Calculated properties

compound  symmetry  system  functional  remark  result  experiment
monoclinic Co2PtNiSi4  No. 6  [010] axis strained uniaxially by +1.2%  r²SCAN  -  average DOS within approximately ±0.2 eV of the Fermi level 0.183 states/eV per atom; strain-induced change in total energy 0.806 meV per atom; tension-positive uniaxial stress 2.100 GPa  -
parascandolaite (potassium magnesium fluoride)  -  -  MACE-MPA-0 (machine-learned potential)  -  average volume per atom 13 Å³ per atom  volume 12.67 Å³/atom (diffraction)
WMoS2Te2  Cm  +0.75% biaxial strain in the (100) plane  r2SCAN+D3(BJ)  -  conduction-band effective mass 0.56 m_e  -
rhombohedral Hg2SbCl  No. 160  -  PBE  -  density ρ 6.443 g/cm^3; mean nearest-neighbor separation 2.816 Å; unit-cell parameter a 4.804 Å; unit-cell edge length c 21.60 Å; avg. NN distance at the Sb site (4 neighbors) 2.771 Å  -
CsLuAg8Sb4  C2/m  -  PET-OMAD-S (machine-learned potential)  without LO-TO splitting  highest-frequency Γ mode without LO–TO splitting 178 cm-1  -
monoclinic Ge2Si3  No. 12  -  PBEsol  -  unit-cell parameter a 20.32 Å; b lattice parameter 3.914 Å; unit-cell edge length c 5.529 Å; density ρ 3.601 g/cm^3; mean nearest-neighbor separation 2.377 Å; lattice angle β of the conventional cell 105.7 °  -
SiGa  I-4m2  -  PBEsol  -  density ρ 4.913 g/cm^3; mean nearest-neighbor separation 2.577 Å; unit-cell parameter a 4.978 Å; unit-cell edge length c 2.668 Å; avg. NN distance at the Ga site (6 neighbors) 2.607 Å  -
Pb2SSe  -  isolated sheet, biaxial in-plane strain ε = +2%  LDA  -  mean nearest-neighbor separation 2.697 Å; thickness d from the bottommost to the topmost atom 2.827 Å; minimum distance from S to its nearest neighbors 2.636 Å; distance from S to its farthest first-shell neighbor 2.990 Å  -
orthorhombic Ru2Si  No. 62  +2% (100) biaxial strain  r²SCAN  -  average volume per atom 13 Å³ per atom  -
monoclinic ZrW5N6  No. 12  -  PET-OMat-S (machine-learned potential)  -  formation energy -0.2 eV per atom  -
hexagonal TaMoN2  No. 174  +3% [11-20] uniaxial strain, lateral dimensions fixed  PET-OMat-S (machine-learned potential)  -  strain-induced change in total energy 14.05 meV per atom; tension-positive uniaxial stress 12.85 GPa  -
tetragonal lanthanum tantalate  No. 115  -  GW (G₀W₀@PBE)  -  computed E_gap 3.3 eV  -
orthorhombic CoNiGe2  No. 31  -  PBE  -  average volume per atom 13 Å³ per atom  -
tetragonal Sn3STe2  No. 139  -  AM05  -  average volume per atom 29 Å³ per atom  -
rhombohedral BiAuNAs  No. 160  pressure: 3 GPa  PBEsol  -  electronic DOS g(EF) 0.657 states/eV per atom; average band velocity magnitude at EF 3.780 10⁵ m/s  -
trigonal WReS3Te  No. 156  -  PBE+D3(BJ)  -  formation energy -0.4 eV per atom  -
monoclinic CdMnTe2  No. 6  -  LDA (VWN)  -  net magnetic moment μ 0.0 μB per atom  -
cubic Ni2CoSn  No. 225  -  PET-OMat-S (machine-learned potential)  -  average volume per atom 13 Å³ per atom  -
BiSbSe2Te  -  sheet, +1.5% biaxial strain in its plane  PBEsol  -  lowest zone-center optical phonon frequency (negative if imaginary) 46.86 cm-1  -
tetragonal TiNbCN  No. 123  -  PET-MAD-S 1.6 (machine-learned potential)  -  average volume per atom 11 Å³ per atom  -
monoclinic InGa3O6  No. 8  +1.5% (001) biaxial strain  PBEsol  -  computed E_gap 1.4 eV  (In0.25Ga0.75)2O3 (alloy): band gap 4.55 eV (film)
titanium nitride  -  -  LDA  -  average volume per atom 9 Å³ per atom  volume 9.51 Å³/atom (diffraction)
CuPt-ordered In2AsSb  No. 160  -  PBEsol  -  average volume per atom 31 Å³ per atom  -
rhombohedral SiSn  No. 166  -  LDA  -  isotropic aggregate VS 2.481 km/s; Debye temperature (elastic) 279.1 K  -